DFT results

At the HISS level, the (110) facet of RbAgC2 [P4/mmm] (12.6 Å film) shows a computed smallest direct gap of 3.983 eV.

At the HSEsol level, a 2D form of YBiO2I2 [P4mm] (2 layers) shows a computed smallest direct gap of 2.814 eV.

At the PBEsol level, the (10-11) facet of BaCaBiBr [R-3m] (9.0 Å film) shows a computed smallest direct gap of 1.680 eV.

At the N12-SX level, Ag2TeI4 [I4/m] shows a computed smallest direct gap of 2.406 eV.

According to HISS, a (110) film of La2Ti2O7 (about 12 Å thick (on the ordered crystal's own axes), with S for the outermost O) has a computed smallest direct gap of 4.864 eV.

According to HSEsol, a 2D form of PoHgSe2 [C2/m] (2 layers) has a computed smallest direct gap of 1.271 eV.

According to HSE06, the (100) facet of CsBeF3 [P212121] (9.6 Å film) has a computed smallest direct gap of 7.791 eV.

At the HSEsol level, the (11-20) facet of RbLiPbCl6 [P312] (9.9 Å film) shows a computed smallest direct gap of 1.528 eV.

According to HISS, the (110) facet of Ba2CdAsBi [Cmc21] (4.6 Å film) has a computed smallest direct gap of 1.326 eV.

According to PBEsol, the (100) surface of Sb2OS2 [Cmc21] (3.9 Å film) (remark: doubtful: the cells may differ in a second way, such as a distortion that only some of them made, so their differences needn't come from the stated change) has a computed smallest direct gap of 1.894 eV.

According to LDA, a sheet of Ge2SeTe [Pmc21] (3 layers) (remark: doubtful: the cells may differ in a second way, such as a distortion that only some of them made, so their differences needn't come from the stated change) has a computed smallest direct gap of 0.414 eV.

According to HSE06+D3, a 2D form of LaH2Cl [R-3m] (1 layer) has a computed smallest direct gap of 3.544 eV.

At the HSE06 level, the (110) facet of Pb3SnSe3Te [P4mm] (15.7 Å film) shows a computed smallest direct gap of 0.482 eV.

At the HSE12 level, the (001) facet of ordered Mg0.2Cd0.8O [I4/m] (6.9 Å film) shows a computed smallest direct gap of 2.399 eV.

At the HSE06 level, the (101) facet of MgIn2Se4 (magnesium indium selenide) [I-42m] (15.5 Å film) shows a computed smallest direct gap of 1.894 eV.

At the GW (G₀W₀@PBEsol) level, the (11-20) surface of Li4ZnN2 [R-3m] (7.2 Å film) shows a computed smallest direct gap of 2.696 eV.

At the HSE06 level, the (11-20) facet of InAl3P2Sb2 [R3m] (4.2 Å film) shows a computed smallest direct gap of 2.487 eV.

According to WC, HgZn2SSe2 [Cm] has a computed smallest direct gap of 0.503 eV.

At the PBEsol level, the (11-20) facet of AlB3N4 [R3m] (6.7 Å film) shows a computed smallest direct gap of 2.150 eV.

According to HSE12, Mg5CdS6 [C2/m] has a computed smallest direct gap of 3.430 eV.

According to LDA, MgZn2O3 [P-3m1] has a computed smallest direct gap of 1.902 eV. In experiments on MgZn2O3 (alloy, P63mc), the band gap is 3.99 eV (film, optical transmission).

According to HISS, the (100) facet of YHOSe [P21/m] (10.3 Å film) has a computed smallest direct gap of 4.005 eV.

At the PBEsol level, the (001) surface of SrCuInS3 [P21/m] (8.1 Å film) shows a computed smallest direct gap of 0.479 eV.

According to HSE06, the (100) surface of YAgSe2 [P-421m] (9.9 Å film) has a computed smallest direct gap of 2.389 eV.